DFT results

## MgMnTi2O6 (R3), transition: Néel
HSE06 fit to orders results
Curie–Weiss temperature ΘCW from a spin-model fit to HSE06 energies of magnetic orders: -23 K

## Mn5Ti(PO4)6 (P1)
r2SCAN+U results
calculated minimum direct energy gap: 0.83 eV

## BaAl₂Sb₂O₇ (R32)
DFT-r2SCAN results
average volume per atom: 17.2 Å3/atom

## Cs2CoF5 (P4/mmm)
DFT-HSE06 results
calculated minimum direct energy gap: 4.12 eV
mass per unit volume: 3.94 g/cm³
E_hull (compound itself excluded from the hull): -20 meV per atom

## CsLiZn3O4 (Cm), (100) surface
DFT-r2SCAN results
remark: may be polar
specific surface energy: 0.54 J/m2

## Ti₄NbIn₃ (Cmmm)
DFT-r2SCAN results
average volume per atom: 18.4 Å3/atom

## Ba₃As₂P (P-62m)
DFT-HSE06 results
calculated band-gap energy: 0.99 eV

## zircon (ZrSiO₄)
DFT-r2SCAN results
bulk modulus of elasticity: 226 GPa
elastic shear modulus: 106 GPa
Young's modulus: 276 GPa
experiment: bulk modulus 224.9 GPa (zircon, single crystal, 300 K, single-crystal X-ray diffraction in diamond-anvil cell), shear modulus 109 GPa (zircon, single crystal, 298 K, isotropic average, nonmetamict), Young's modulus 210 GPa (zircon)